- SiO$_{2}$ [I4/mmm], +1.5% biaxial strain in the (001) plane: GGA-PBE mean electron mass 0.58 m_e; vs expt.: SiO2 (amorphous): electron mass = 0.5 m_e (film, tunnelling effective mass, thermally grown thin oxide, Fowler-Nordheim tunnelling)
- Ta$_{2}$CrB$_{2}$ [P4/mbm]: GGA-PBE volume 11.4 Å³/atom
- AlN [F-43m], +1.6% biaxial strain in the (001) plane: GGA-PBE volume 10.8 Å³/atom; vs expt.: unstrained AlN (P63mc): volume = 10.43 Å³/atom (diffraction)
- MgZnSn$_{2}$O$_{6}$ [R3], -2.4% biaxial strain in the (0001) plane: MACE-MPA-0 (machine-learned potential) volume 11.5 Å³/atom